{"formula": "Au₃Co₂Ti₃", "sg": "P4/mmm, no. 123", "xc": "r²SCAN", "atomic volume [Å³/atom]": 15}
{"formula": "Li3VO4", "sg": "Pmn21", "xc": "GGA-PBEsol", "atomic volume [Å³/atom]": 10, "measured": "volume = 10.65 Å³/atom (diffraction)"}